Simulation summary

Q: What does r²SCAN+D3(BJ) give for HfTiVSe<sub>6</sub> in Cm (-3% uniaxial deformation along [010])?
A: The magnetic moment per atom is 0.15 μB/atom.

Q: What does HSE06+D3(BJ) give for Re<sub>2</sub>VS<sub>4</sub>Te<sub>2</sub> in P3m1?
A: The magnetic moment per atom is 0.22 μB/atom.

Q: What does HSE06+D3(BJ) give for TiZrV2Se8 in P2/m (at 1 GPa)?
A: The magnetic moment per atom is 0.19 μB/atom.

Task: estimate the r2SCAN meta-GGA result for V9O17 in P-1 (+1.5% biaxial strain in the (001) plane, other dimensions held).
Answer: magnetic moment per atom 0.42 μB/atom

Q: What does DFT (PBEsol) give for Rb<sub>3</sub>MnCl<sub>5</sub> in I4/mcm?
A: The magnetic moment per atom is 0.56 μB/atom.

Task: estimate the mBEEF result for MnFe<sub>3</sub>C<sub>4</sub> in Pmm2 (at the lattice parameters of MnFe<sub>3</sub>B<sub>4</sub>) (remark: doubtful: a control may not isolate what it is meant to, or may not be quite as described).
Answer: magnetic moment per atom 0.48 μB/atom

Q: What does r²SCAN+rVV10 give for MoSn<sub>2</sub>S<sub>4</sub>Se<sub>2</sub> in C2/m (under biaxial strain of -2% in the (001) plane)?
A: The magnetic moment per atom is 0.22 μB/atom.

Task: estimate the r2SCAN meta-GGA result for La<sub>3</sub>TiAl<sub>2</sub>O<sub>9</sub> in P-3m1 (at a pressure of 3 GPa).
Answer: magnetic moment per atom 0.07 μB/atom

Task: estimate the WC result for fct CoPt (under biaxial strain of -0.75% in the (001) plane).
Answer: magnetic moment per atom 1.08 μB/atom
As measured, unstrained CoPt (P4/mmm) has a net moment of 1.2 μB/atom.

Task: estimate the DFT-LDA result for Cu2Sb-type manganese aluminum germanide in P4/nmm.
Answer: magnetic moment per atom 0.55 μB/atom
When it is measured, the net moment is 0.567 μB/atom (extrapolated to 0 K, by magnetisation measurements, on a single crystal).

Q: What does HISS give for ReCoIn in I4mm?
A: The magnetic moment per atom is 0.39 μB/atom.

Q: What does r2SCAN meta-GGA give for iron monostannide in C2/m (collinear AFM, moments changing sign from one (010) plane to the next)?
A: The magnetic moment per atom is 0.00 μB/atom.

Task: estimate the DFT (PBEsol) result for MnFe3Ni8 in Fmmm (+1.5% shear strain between [001] and [010]).
Answer: magnetic moment per atom 1.32 μB/atom

Q: What does SCAN+rVV10 give for NaPrRuH<sub>6</sub> in F-43m?
A: The magnetic moment per atom is 0.22 μB/atom.

Q: What does r2SCAN meta-GGA give for AuCuFe<sub>2</sub>O<sub>4</sub> in P-6m2 (under biaxial strain of -2.4% in the (0001) plane)?
A: The magnetic moment per atom is 1.24 μB/atom.

Q: What does DFT (PBEsol) give for TiBi<sub>2</sub>FeO<sub>6</sub> in R-3 (under biaxial strain of -1.5% in the (0001) plane)?
A: The magnetic moment per atom is 0.40 μB/atom.